Computed values

boron nitride (BN) [No. 42], -3% [010] uniaxial strain
functional: r²SCAN+rVV10
remark: without LO-TO splitting
top zone-centre optical mode: 1364 cm-1
experiment: unstrained BN (hexagonal, AA' stacking, P63/mmc): highest zone-centre phonon = 1367 cm⁻¹ (infrared spectroscopy)